Simulation summary

formula  symmetry  case  functional  remark  result  expt.
SrVS3  Pm-3m  on the lattice of SrSiS3  PBEsol  -  calculated band gap 0.00 eV  -
Ce3ZnN  P4/mmm  -  PBEsol  -  softest optical mode frequency at q = 0 (negative if unstable) 83.77 1/cm  -
CdAs2  Pna21  -  revPBE0  -  calculated band gap 2.30 eV  CdAs2 (tetragonal, I4122): band gap 1.0 eV
Pu5Si3  I4/mcm  -  r2SCAN  -  V/N 23.3 Å3/atom  volume 22.16 Å³/atom (diffraction)
RbMnSb  P4/nmm  on the lattice of RbMnBi  r2SCAN  -  net magnetization 1.67 μ_B/atom  -
CoGe2  C2/m  +3% biaxial strain in the (001) plane, other dimensions held  PBEsol  -  calculated band gap 0.00 eV  unstrained CoGe2 (phase not stated): band gap 0 eV (metallic, no gap)
La2MnZnAs2S2  P-4m2  -  AM05  -  net magnetization 0.00 μ_B/atom  -
W2Ir3Co3  P-6m2  -1.5% biaxial strain in the (11-20) plane  PBEsol  -  a-axis length 5.308 angstrom; c-axis lattice parameter 4.122 angstrom; crystallographic density Dx 18.27 g/cm3; average distance from each atom to its closest neighbor 2.566 angstrom; minimum distance from Ir to its nearest neighbors 2.565 angstrom; longest Ir–X distance (X = first-shell neighbor) 2.793 angstrom  -
Pd6S  R-3m  -  PBEsol  -  electronic density of states near the Fermi level (within about 0.2 eV) 0.835 states/eV per atom; Hill-averaged shear modulus GH 19.38 GPa; VRH Young's modulus 56.18 GPa; second-order elastic constant C11 226.1 GPa; second-order elastic constant C12 200.5 GPa; second-order elastic constant C13 127.3 GPa  -
Ag8In3Sb  R3m  -  PBEsol  -  V/N 19.5 Å3/atom  -
NdCuO3  Pm-3m  -  PBEsol+SOC  -  net magnetization 0.56 μ_B/atom  -
MgNi4Zn3  P4/mmm  -  PBEsol  without LO-TO splitting  highest phonon wavenumber at q = 0 (without LO–TO splitting) 337 1/cm  -
uranium nitride bromide (UNBr)  P4/nmm  -  HSE06+D3(BJ)  -  V/N 19.8 Å3/atom  volume 20.61 Å³/atom (diffraction)
Mo2Cu3Ni3  P-6m2  +1.2% shear strain between [0001] and [11-20]  EAM (force field)  doubtful: the cells may differ in a second way, such as a distortion that only some of them made, so their differences needn't come from the stated change  elastic strain energy -5.377 meV/atom; σ_shear -0.249 GPa  -
Zr4SnC2Se  P-6m2  -  LDA  -  electronic density of states near the Fermi level (within about 0.2 eV) 0.360 states/eV per atom  -
Au8Ag  I4/mmm  -  r2SCAN  -  V/N 17.7 Å3/atom  -
SiH8  I-4m2  at 0.5 GPa  rev-vdW-DF2  -  V/N 10.5 Å3/atom  -
NbNi  P4/mmm  on the lattice of NbPd  r2SCAN  -  spectral reflectance at 589 nm 58.54 %; 589 nm refractive index 2.693; imaginary part of the refractive index at 589 nm 3.514; 193 nm refractive index 0.873; imaginary part of the refractive index at 193 nm 2.073  -
MgAg2SnS4  I222  -  r2SCAN  -  hole effective mass mh* harmonically averaged over directions 0.535 m_0  -
Ba2ScAuO6  Fm-3m  -  HSE06  -  calculated minimum direct band gap 2.896 eV  -
Y3Pt  Cmcm  at 6 GPa  r2SCAN  -  a-axis length 3.755 angstrom; unit-cell edge length b 11.97 angstrom; c-axis lattice parameter 8.940 angstrom; crystallographic density Dx 7.636 g/cm3; average distance from each atom to its closest neighbor 2.877 angstrom; ⟨dNN⟩ (Pt site, 8-fold coordination) 2.944 angstrom  -
Ca3Mn2N4  C2/m  spins ferromagnetic  SOGGA  -  net magnetization 0.11 μ_B/atom  -
Sb2S2Te  I4/mmm  -  PBEsol  -  enthalpy of formation -0.06 eV per atom  -
C4H8N2O2Se  P-1  +0.5% biaxial strain in the (010) plane  PET-MAD-S 1.6+D3(BJ) (machine-learned potential)  -  V/N 9.7 Å3/atom  -
Cd3Hg2ZnTe6  Cm  -  PBEsol  -  enthalpy of formation -0.29 eV per atom  -
PtNb2S4Se2  C2/m  +2.4% biaxial strain in the (010) plane  HSE06+D3(BJ)  -  calculated band gap 0.00 eV  -
YSi2  Cmcm  -  HSE06  -  calculated band gap 0.00 eV  YSi2 (phase not stated): band gap 0 eV (metallic, no gap)
NbMn2Ga  Fm-3m  -  BEEF-vdW  -  V/N 13.5 Å3/atom  -
Ti2MnIr2PdAl2  P-4m2  +2.4% biaxial strain in the (001) plane  r2SCAN  -  electronic density of states near the Fermi level (within about 0.2 eV) 0.323 states/eV per atom; avg. in-plane stress (+ = tension) 6.263 GPa  -
C8H7NS2  P21  -  HISS  doubtful  conduction-band effective mass 3.72 m_0  -
cyanobenzene (C7H5N)  Pc  -  LDA  -  calculated band gap 3.36 eV  -
CrAg5P  P4/mmm  -  PBEsol  not the ground state  V/N 17.1 Å3/atom  -